Computed values

Calculations on ordered Ta<sub>0.75</sub>Nb<sub>0.25</sub>C [Cmmm] with optB88-vdW yield a density of states within about 0.4 eV of the Fermi level of 0.326 states/eV per atom.
When In0.5Ga0.5N (alloy, wurtzite, P63mc) is measured, the band gap is 1.75 eV (film, 295 K, optical absorption). Calculations on ordered In<sub>0.5</sub>Ga<sub>0.5</sub>N [Cm] with HSE06@PBE yield a computed widest gap near the Fermi level of 1.468 eV and a computed gap between filled and empty levels of 1.468 eV.
Calculations on a substitutional Ag dopant in Al [I4/mmm] (1 in 36) with LDA (remark: doubtful: it includes the strain energy of another functional's geometry) yield a substitution energy of 0.02 eV.
With PBEsol, we obtain for NaLiTa2O6 [R3] a lattice constant a of 5.344 Å and a lattice constant c of 13.73 Å.
Calculations on neutral Ga on the Sb site in ordered Ga<sub>0.5</sub>Al<sub>0.5</sub>Sb [C2/m] (32-atom cell, from the pure elements) with r²SCAN (remark: doubtful) yield a formation energy of 0.22 eV.
Calculations on Hf substituting for In in In2GeSiO7 [Cm] (1 in 8) with r²SCAN yield a computed widest gap near the Fermi level of 2.841 eV and a computed gap between filled and empty levels of 0.000 eV.
Calculations on a sheet of GeSb<sub>2</sub>Se<sub>2</sub>Te<sub>2</sub> [R3m] (1 layer) with r²SCAN (remark: doubtful) yield an ionization potential of 4.46 eV.
Calculations on a neutral Sb vacancy in CaZn<sub>2</sub>AsSb [P3m1] (30-atom cell, from the pure elements) with PET-MAD-S 1.6 (machine-learned potential) yield a formation energy of 2.21 eV.